BiInTeO6 (P-31c) by r²SCAN → V/N 14 Å³/atom
Mg2HgCdS4 (Pmn21) by HSE → calculated electronic band gap 2.7 eV
triclinic bismuth niobate by r²SCAN → ε_elec from r2SCAN 5.76
perovskite calcium stannate by r2SCAN+rVV10 → V/N 12 Å³/atom; vs experiment: volume = 12.42 Å³/atom (diffraction)
HfReMn (Amm2) by r²SCAN → shear modulus G 89 GPa, elastic modulus (E) 228 GPa
CuAlTe2 (copper aluminum ditelluride) (I-42d) by HSE → calculated minimum direct band gap 2.27 eV; vs experiment: band gap = 2.06 eV
Ni3PdGe4 (P21/m), (001) surface, nonmagnetic calculation by r²SCAN → vacuum work function 4.7 eV
Ti2MnFe3 (P63/mmc), (11-23) surface by r²SCAN → surface formation energy 2.5 J/m2
RuPS (P21/c) by HSE06 with spin-orbit coupling where it matters, averaged at 300 K, over all directions → average hole effective mass (HSE06) 0.81 m0
BiCd2AlO6 (P21/c), (11-2) surface by r2SCAN+rVV10 → surface formation energy 1.4 J/m2
Cs3AgSe2 (R-3c) by HSE → calculated minimum direct band gap 2.78 eV, calculated E_g^SOC 2.69 eV
ZrGeTe4 (Cmc21) by r2SCAN+D4 → weighted surface energy of the Wulff shape 0.29 J/m2